Simulation summary

Within DFT-r2SCAN, In4Sb3As [P-43m] is found to have a computed band gap of 0.00 eV. Within DFT-PBEsol, PbSn3O8 [Cmmm] is found to have a computed band gap of 0.00 eV. Within DFT-PBE, HfZrNi2Sn2 [R3m] ((11-20) biaxial strain, ε = +4.5%) is found to have an energy relative to the unstrained cell of 51.72 meV/atom and a mean in-plane stress, positive in tension of 8.884 GPa. CuAu-ordered InGaSb2 [P-4m2] ((110)-plane biaxial strain: -4.5%, cell clamped out of plane) was studied in PBE+D3, where its energy relative to the unstrained cell equals 46.41 meV/atom and its mean in-plane stress, positive in tension equals -5.597 GPa. Si3GeSn2 [F222] was studied in MACE-MPA-0 (machine-learned potential), where its formation energy equals 0.31 eV per atom. Sc2AlInN4 [Pmm2] was studied in mBJ, where its computed band gap equals 2.10 eV. Within DFT-PBE, LiErSe2 [R-3m] is found to have a net magnetic moment of 0.72 μB per atom. Within CHGNet 0.3.0 (machine-learned potential), orthorhombic LaGaO3 [Pnma] is found to have a volume of 12.2 Å³ per atom. Experimentally, it has a volume of 11.78 Å³/atom (diffraction). InGaBP3 [Cm] was studied in DFT-PBE, where its hole mass (harmonic mean over directions) equals 0.346 m_e. Cs2S [P63/mmc] was studied in LDA (VWN), where its computed band gap equals 1.83 eV. SrEuTi2O6 [Fm-3m] (under 6 GPa pressure) was studied in DFT-PBEsol, where its net magnetic moment equals 0.68 μB per atom. InGa2AlO6 [R3] was studied in HSE06@PBE, where its computed band gap equals 4.33 eV. ZnHgSSe [Pmm2] ((001) biaxial strain, ε = +1.5%) was studied in MACE-MPA-0 (machine-learned potential), where its energy relative to the unstrained cell equals 1.728 meV/atom and its mean in-plane stress, positive in tension equals 0.733 GPa. Within PBE+D3(BJ), ReVS2Se2 [P-6m2] is found to have a volume of 17.1 Å³ per atom. orthorhombic BaH2 was studied in DFT-PBEsol, where its computed smallest direct gap equals 3.161 eV. Within PBE+D3(BJ), Mo4SSe7 [P3m1] (-0.8% biaxial strain in the (0001) plane) is found to have a lattice constant a of 3.235 Å, a lattice constant c of 25.37 Å, a density of 6.995 g/cm³, a mean distance to the nearest neighbour of 2.502 Å, a shortest distance from Se to its first shell of neighbours of 2.519 Å and a longest distance from Se to its first shell of neighbours of 2.528 Å. GaBAsSb [R3m] was studied in DFT (LDA), where its formation energy equals 0.07 eV per atom. MoTiN2 [R-3m] was studied in DFT-PBE, where its volume equals 9.9 Å³ per atom. Within DFT (LDA), AgCrP2Se6 [C2] is found to have a volume of 22.0 Å³ per atom. Within DFT-PBE, Ag2HgSn [F-43m] is found to have a density of states within about 0.2 eV of the Fermi level of 0.405 states/eV per atom and a mean Fermi velocity of 9.961 10⁵ m/s. Pb2ZrSnO6 [P4/mmm] was studied in HSE06@PBE, where its computed band gap equals 3.61 eV. Sc8AlInN10 [R-3m] (at 12 GPa) was studied in DFT (LDA) (remark: doubtful: the gap is so narrow that the bands may be crossed or inverted), where its computed smallest direct gap equals 0.974 eV. Zr5Al2C3 [R-3m] ((11-20) biaxial strain, ε = +1.6%) was studied in DFT-PBE, where its density of states within about 0.2 eV of the Fermi level equals 0.308 states/eV per atom. Within PBEsol+D3(BJ), LiBiSCl2 [Cmcm] (remark: doubtful) is found to have a hole mass (harmonic mean over directions) of 1.100 m_e.